First-principles data

We ran DFT-r2SCAN on a 2D sheet of WReSe4 and found that its electronic DOS in a window of about ±0.2 eV centered on the Fermi energy is 0.275 states/eV per atom. We ran DFT-PBE on t-ZrO2 (remark: doubtful) and found that its lowest optical phonon frequency at Γ (imaginary shown as negative) is 73.18 cm-1 and its signed birefringence (n_ε − n_ω) is -0.158. In experiments on ZrO2 (baddeleyite, P21/c), the size of the birefringence is 0.07 (single crystal, at 589 nm). We ran r2SCAN+D3(BJ) on Al2GaSbAs2 (I-4m2) and found that its volume per atom is 24.6 A^3/atom. We ran DFT (LDA) on 4H-ZnS (+3.6% biaxial strain in (0001), no Poisson relaxation) and found that its calculated minimum direct band gap is 1.961 eV. When unstrained ZnS (4H, P63mc) is measured, the band gap is 3.85 eV. We ran PET-MAD-S 1.6 (machine-learned potential) on K6SiTe (Pmmm) (remark: without LO-TO splitting) and found that its highest Γ-point phonon frequency is 158 cm-1. When AlF3 (R-3c) (cell parameters taken from FeF3) is calculated with DFT-r2SCAN, the mean distance to the closest neighbouring atom is 1.833 Å and the Al-site bond length averaged over the 6 nearest neighbours is 1.833 Å. When TiYO3 (Pm-3m) is calculated with MACE-MPA-0 (machine-learned potential) (remark: without LO-TO splitting), the highest Γ-point phonon frequency is 652 cm-1. Experiment gives TiYO3 (Pnma) a highest zone-centre phonon of 650 cm⁻¹ (single crystal, 80 K, polarized Raman scattering). When otavite (CdCO3) (R-3c) (+1.5% biaxial strain in the (10-10) plane) is calculated with DFT-PBE, the average electron effective mass is 0.56 mₑ. We ran revPBE+D3(BJ) on ordered In0.5Al0.5Sb (P-4m2) and found that its stiffness matrix element C33 is 71.29 GPa, its stiffness matrix element C44 is 31.97 GPa, its VRH Poisson's ratio is 0.288, its H_V (empirical estimate) is 3.735 GPa, its polycrystalline P-wave velocity is 4.035 km/s and its transverse acoustic velocity v_T in polycrystalline form is 2.201 km/s. When CuAlO2 (I-42d) (+2.4% biaxial strain in the (001) plane, other dimensions held) is calculated with DFT-PBEsol, the calculated electronic band gap is 0.00 eV. When Ni2PtFe (Fm-3m) is calculated with DFT-PBE (remark: doubtful: a missing or small moment may come from starting with too little spin, or none), the density is 12.67 g/cm^3, the mean distance to the closest neighbouring atom is 2.503 Å, the unit-cell parameter a is 5.780 Å and the Pt-site bond length averaged over the 8 nearest neighbours is 2.503 Å. We ran GFN1-xTB (tight binding) on 2H-WSe2 and found that its calculated minimum direct band gap is 1.971 eV. In the lab, it shows a smallest direct gap of 1.71 eV (2H, 77 K, A exciton transition energy, exciton binding not added).